r2SCAN+U predicts that VCl2 (vanadous chloride) in Fd-3m has a calculated minimum direct band gap of 3.17 eV. r2SCAN+rVV10 predicts that Zn2MnAs2 in Pmm2 has a calculated minimum direct band gap of 0.84 eV. r2SCAN+U predicts that Na3CuFe2O6 in P-3m1 has a calculated minimum direct band gap of 1.04 eV. HSE06 gives CuRbBr2 in I4/mcm a calculated minimum direct band gap of 4.27 eV. In experiments on BiSeI (Pnma), the density is 7.16 g/cm³ (298 K, X-ray). In experiments on BiSeI (Pnma), the smallest direct gap is 1.39 eV (film, room-temperature photoluminescence peak). HSEsol predicts that BiSeI (bismuth selenide iodide) in Pnma has a calculated minimum direct band gap of 2.16 eV, a volumetric mass density of 7.09 g/cc and a formation energy with respect to competing phases of -21 meV/atom. r²SCAN predicts that Na2Sr(AsO4)F in I4/mcm has a calculated minimum direct band gap of 4.89 eV. HSE06 predicts that BeLiPS4 in P-42c has a calculated minimum direct band gap of 3.61 eV. HSE06 predicts that RbClO4 (rubidium perchlorate) in C2/m has a calculated minimum direct band gap of 7.72 eV.